Task: estimate the SevenNet-l3i5 (machine-learned potential) result for HfNi6Sb (P4/mmm).
Answer: formation energy -0.35 eV/atom

Task: estimate the r2SCAN meta-GGA result for Mg4Co (Ibam) (remark: doubtful).
Answer: formation energy 0.08 eV/atom

Task: estimate the MACE-MPA-0 (machine-learned potential) result for NbCrN (P4/nmm).
Answer: formation energy -0.76 eV/atom

Task: estimate the SevenNet-l3i5 (machine-learned potential) result for AgNaMnTe2 (F222).
Answer: formation energy -0.34 eV/atom

Task: estimate the PET-MAD-S 1.6 (machine-learned potential) result for WMo2S3Se3 (Cm) (remark: doubtful: it includes the strain energy of another functional's geometry).
Answer: formation energy -0.85 eV/atom

Task: estimate the HSE06 hybrid DFT result for MnNi2Ga (P4/mmm) (remark: doubtful: it includes the strain energy of another functional's geometry).
Answer: formation energy -0.37 eV/atom
Measurements on MnNi2Ga (Fm-3m) find a formation enthalpy of -0.3089 eV/atom (298 K, direct reaction calorimetry).

Task: estimate the vdW-DF2 result for La2NiCu (Fm-3m) (remark: doubtful: it includes the strain energy of another functional's geometry).
Answer: formation energy -0.20 eV/atom

Task: estimate the r2SCAN meta-GGA result for KVTe2O8 (C2/m).
Answer: formation energy -1.41 eV/atom